Calculated properties

crystal	space group	case	experiment	theory	result
beta-BeO	-	+4.5% isotropic strain within the (110) plane	unstrained BeO (rutile, P42/mnm): density 2.69 g/cm³ (high-temperature form, above about 2050 C); unstrained BeO (β, P42/mnm): a = 4.75, c = 2.74 Å	r2SCAN	a 4.660 angstrom; cell length c 2.804 angstrom; volumetric mass density 2.734 g/cc; mean nearest-neighbour distance 1.663 angstrom; smallest first-neighbour distance of beryllium 1.646 angstrom; maximum first-shell bond length around beryllium 1.700 angstrom
CaB2C2	I4/mcm, No. 140	-	a = 5.373, c = 7.415 Å (X-ray powder diffraction)	r2SCAN	a 5.350 angstrom; cell length c 7.415 angstrom; volumetric mass density 2.683 g/cc; mean nearest-neighbour distance 1.769 angstrom